DFT results

Zn$_2$AuCa(010) (Cmcm, No. 63), 9.9 Å slab
functional: r²SCAN
calculated VBM–CBM gap: 0.00 eV

InP(100) (P4$_2$/mnm, No. 136), 10.8 Å slab
functional: HSE12s
calculated VBM–CBM gap: 1.87 eV
experiment: bulk InP (cubic, F-43m): band gap = 1.34 eV (293 K)

PtCo$_3$Rh, (11$\bar{2}$0) thin film, thickness t ≈ 8 Å
functional: r²SCAN
calculated VBM–CBM gap: 0.00 eV

GeP (R3m, No. 160), ultrathin sheet, thickness 1 layer
functional: HSE12
calculated VBM–CBM gap: 2.44 eV
experiment: bulk GeP (C2/m): band gap = 0.9 eV